formula  symmetry  observed  functional  net spin moment [Bohr magnetons per atom]
BaAc2Th2O8  #166  -  r2SCAN meta-GGA  0.00
Sc3SiC  #221  -  r2SCAN meta-GGA  0.00
MgSc2SiO6  #14  -  r2SCAN meta-GGA  0.00
C15 ScFe2  -  ScFe2 (P63/mmc): net moment 0.773 μB/atom (at 4 K, from magnetisation isotherms, on a powder)  DFT (PBE)  0.90